Simulation summary

* Heusler Cu2HfAl: r2SCAN bulk modulus 149 GPa
* orthorhombic nickel diselenide: r2SCAN net moment 0.00 μB per atom
* KZrF5 (space group P-1, No. 2): PBE0, of the electrons alone, at long wavelengths birefringence 0.016, refractive index 1.496
* Ir5In2Sn5 (space group I4mm): r2SCAN density 12.40 g/cm³, energy above competing phases 29 meV/atom, cohesive energy 4.99 eV/atom, states at Fermi level 0.54 per eV per atom
* huntite-type neodymium aluminum borate: r2SCANh density 4.18 g/cm³, energy above competing phases -5 meV/atom [expt.: density = 4.15 g/cm³ (huntite, from lattice constants)]
* ordered InAs0.5P0.5 (space group P-4m2, No. 115): TASK theoretical excess of the least direct gap over the band gap in TASK 0.00 eV
* Ba3Lu4O9 (space group R3): AMSET (on r2SCAN's bands) mobility of electrons in the photodiode 19.7 cm²/(V s), mobility of holes in the photodiode 1.2 cm²/(V s)
* HfSnTe3 (space group Pnma, No. 62): r2SCAN+rVV10 net moment 0.00 μB per atom
* La5Ni2Cu5 (space group C2/m, No. 12), (30-1) facet, nonmagnetic calculation: r2SCAN surface energy 0.91 J/m²
* Ag2Ga2Te3Se (space group C2, No. 5): r2SCAN+rVV10 shear modulus 17 GPa, Young's modulus 46 GPa
* Tl3ScSe3 (space group P21/m), (10-1) surface: r2SCAN+rVV10 surface energy 0.31 J/m²
* KSb (space group P21/c, No. 14): r2SCAN volume 38.6 Å³ per atom [expt.: volume = 37.39 Å³/atom (diffraction)]
* zinc manganite (space group I41/amd, No. 141), gap: HSE06: Meep, on r2SCAN with the gap of HSE06 mask's difference in best focus between two pitches 15.2 nm, contrast of the mask's dense lines 99.7 %
* orthorhombic barium chloride (space group Pnma, No. 62), (011) facet: r2SCAN ionization potential 7.31 eV
* La3SbSe2 (space group C2/m): r2SCAN energy of formation -2.02 eV per atom
* HgGeTeO6 (space group P312, No. 149): HSE06 theoretical band gap 2.35 eV